Compound; Symmetry; Functional; Result; experimental value
Sr2GaHf2N5; P3m1; r²SCAN+rVV10; "m_h* along the heaviest direction 6.76 m₀; energy separation between the highest and second-highest valence bands at the VBM k-point 0.00 eV; closest approach in energy of the next band to the lowest conduction band in the vicinity of the CBM 0.86 eV; minimum energy spacing between the highest and second-highest valence bands near the band edge 0.00 eV; limited electron density-of-states effective mass 1.30 m₀"; -
triclinic vanadium molybdenum oxide (V4MoO13); P1; HSE; calculated E_gap 2.8 eV; -
monoclinic Ac1 Ca2 O6 Sb1; Pc; r²SCAN; enthalpy of formation -2.9 eV/atom; -
α-SnSe; Pnma; r²SCAN; average volume per atom 28 Å^3/atom; SnSe (Fm-3m): volume = 27.27 Å³/atom (diffraction)